{"compound": "ordered Hf0.5Ti0.5N", "space_group": "P4/mmm", "system": "(110)-oriented surface, 6.6 Å film", "method": "PBE", "remark": "doubtful: it includes the strain energy of another functional's geometry", "specific surface energy [J m-2]": 1.3}
{"compound": "6H-ZnS", "system": "point defect Cl_S (site 2 of 3), 16.7% Cl", "method": "PBE", "remark": "doubtful", "net spin magnetization integrated over the cell [μ_B]": 0.223, "largest on-site spin moment [μ_B]": 0.046}
{"compound": "hcp Ag", "space_group": "P63/mmc", "method": "SevenNet-l3i5 (machine-learned potential)", "mean atomic volume [Å^3/atom]": 18, "observed": "volume = 17.81 Å³/atom (diffraction)"}
{"compound": "Al2In2P2AsSb", "space_group": "Pmm2", "method": "PBEsol", "m_e* [m_0]": 0.10}
{"compound": "orthorhombic PtGe", "method": "PBE", "D(E) averaged from about 0.2 eV below to about 0.2 eV above E_F [states/eV per atom]": 0.249}
{"compound": "Y2Sc3In3N8 (yttrium scandium indium nitride)", "space_group": "Pmm2", "method": "PET-OMat-S (machine-learned potential)", "B_0 [GPa]": 166}
{"compound": "TiWSi4 (titanium tungsten silicide)", "space_group": "F222", "system": "neutral point defect Va_Ti, 36-atom cell, from the pure elements", "method": "PW91", "remark": "doubtful: it includes the strain energy of another functional's geometry", "energy of formation [eV]": 2.8}
{"compound": "Mg5Zn", "space_group": "P2/m", "system": "Li substituting for Zn, 1 in 4", "method": "WC", "D(E) averaged from about 0.4 eV below to about 0.4 eV above E_F [states/eV per atom]": 0.360}
{"compound": "MgSn3Ge2Si2N8", "space_group": "P1", "method": "PBE", "remark": "doubtful: the cell and its end members may not have kept one structure", "mixing energy relative to Mg2GeSiN4 and Sn2GeSiN4 in the Pc structure [meV atom⁻¹]": 86.59}
{"compound": "RhAlO3", "space_group": "P63/mmc", "system": "N substituting for O (4-fold site), 5.56% N", "method": "PBEsol", "net spin magnetization integrated over the cell [μ_B]": 0.997, "largest on-site spin moment [μ_B]": 0.168}
{"compound": "MoPBr", "space_group": "P63mc", "system": "isolated sheet, 3 layers", "method": "PET-MAD-S 1.6+D3(BJ) (machine-learned potential)", "cleavage energy [J m-2]": 0.6}
{"compound": "ordered Ge0.125Si0.875", "space_group": "R3", "system": "point defect N_Ge, 1 in 4", "method": "WC", "D(E) averaged from about 0.4 eV below to about 0.4 eV above E_F [states/eV per atom]": 0.192}